Simulation summary

When SeSn<sub>3</sub>Te<sub>2</sub> (Immm, orthorhombic) is calculated with AM05, the cell volume per atom is 30.4 A^3/atom. We ran PBEsol on CuGePSe (R3m) (+1.5% biaxial strain in the (10-10) plane) and found that its cell volume per atom is 20.5 A^3/atom. We ran TM on AsSi (Pnnm, orthorhombic) (at 8 gigapascals) and found that its cell volume per atom is 17.8 A^3/atom. We ran r2SCAN on Cd<sub>2</sub>CuScTe<sub>4</sub> (Fmm2, orthorhombic) and found that its cell volume per atom is 32.8 A^3/atom. We ran r2SCAN on Ga<sub>2</sub>La<sub>4</sub>O (I4/mmm, tetragonal) and found that its cell volume per atom is 27.8 A^3/atom. When UNi2Sn (Fm-3m) is calculated with N12, the cell volume per atom is 16.5 A^3/atom. In experiments on it, the volume is 17.05 Å³/atom (diffraction). We ran PET-OMat-S (machine-learned potential) on CoCr<sub>3</sub> (Pm-3n, cubic) (under uniaxial strain of +1.6% in the [001] direction) and found that its cell volume per atom is 11.3 A^3/atom. When BaBrSe (Immm, orthorhombic) is calculated with MS1, the cell volume per atom is 37.9 A^3/atom. We ran r2SCAN+D3(BJ) on Sn6H14O5 (C2) (at 3 GPa) and found that its cell volume per atom is 11.8 A^3/atom. We ran r2SCAN on Co<sub>3</sub>IrTaW (R3m, rhombohedral) and found that its cell volume per atom is 13.0 A^3/atom. When LaMn2Ge2N (Cmmm) is calculated with PET-OMat-S (machine-learned potential), the cell volume per atom is 15.9 A^3/atom. We ran PBEsol on KCd2Zn2As3 (#166) and found that its cell volume per atom is 23.9 A^3/atom. We ran HSE06 on Sc2RhCu (Fm-3m) and found that its cell volume per atom is 16.9 A^3/atom. When Au<sub>2</sub>Cu (Fmmm, orthorhombic) (I4/mmm ordering) is calculated with PBEsol, the cell volume per atom is 15.1 A^3/atom. We ran PBEsol on F<sub>6</sub>MgTc (R-3, rhombohedral) (at 5 gigapascals) and found that its cell volume per atom is 11.3 A^3/atom. When BrCN (I4mm, tetragonal) is calculated with LDA, the cell volume per atom is 23.7 A^3/atom. We ran HSE06 on Cu<sub>3</sub>V (P6<sub>3</sub>/mmc, hexagonal) (remark: not the ground state) and found that its cell volume per atom is 13.2 A^3/atom. We ran r2SCAN on Ir<sub>2</sub>NiSe<sub>4</sub> (C2/m, monoclinic) and found that its cell volume per atom is 18.3 A^3/atom. When SSe<sub>5</sub>TiV<sub>2</sub> (P3m1, trigonal) is calculated with r2SCAN+rVV10, the cell volume per atom is 20.6 A^3/atom. When CuPd<sub>2</sub>Ta (P4/mmm, tetragonal) is calculated with PET-OMat-S (machine-learned potential), the cell volume per atom is 15.0 A^3/atom. We ran SevenNet-0 (machine-learned potential) on AlCoNiSi<sub>2</sub> (Cm, monoclinic) and found that its cell volume per atom is 12.7 A^3/atom. We ran PET-OMat-S (machine-learned potential) on ScVTa2O8 (P2) (+1.5% biaxial strain in the (001) plane) and found that its cell volume per atom is 11.9 A^3/atom. When PdIn2F5 (P4/mmm) (+1% biaxial strain in the (001) plane) is calculated with r2SCAN, the cell volume per atom is 19.0 A^3/atom. When Ge<sub>3</sub>Mg<sub>6</sub>Si (Amm2, orthorhombic) is calculated with PBEsol, the cell volume per atom is 19.6 A^3/atom.